RbAgS [No. 187] | r2SCAN meta-GGA | atomic volume 27.1 Å^3/atom
GeZr₂S₃Se₃ [No. 156], biaxial ε∥ = -0.75%, (101̄0) plane | rVV10 | atomic volume 23.4 Å^3/atom
Ac₂Se₂Te [No. 164] | HSE06 hybrid DFT | atomic volume 35.8 Å^3/atom
In₂AlGaTe₄ [No. 1] | DFT-LDA | atomic volume 29.3 Å^3/atom
Cd₃HgS₂Se₂ [No. 160], biaxial ε∥ = +2%, (101̄0) plane | r2SCANh | atomic volume 27.6 Å^3/atom
ScCo₄Zn [No. 216] | rev-vdW-DF2 | atomic volume 12.5 Å^3/atom
Y2PtPdP2 [P-6m2] | GGA-PBEsol | atomic volume 18.4 Å^3/atom
RbLi2BiBr5Cl [P1] | GGA-PBEsol | atomic volume 33.2 Å^3/atom
PdAuZn₁₀ [No. 12] | r2SCAN meta-GGA | atomic volume 14.2 Å^3/atom
Cd2Hg2SeS2Te [Pm] | PET-MAD-S 1.6 (machine-learned potential) | atomic volume 28.8 Å^3/atom
Mg₂GeO₄ [No. 36], at 5 GPa | BLYP | atomic volume 9.7 Å^3/atom [expt.: Mg2GeO4 (Fd-3m) at ambient pressure: volume = 10.01 Å³/atom (diffraction)]
TaAl [No. 187] | LAK | atomic volume 17.5 Å^3/atom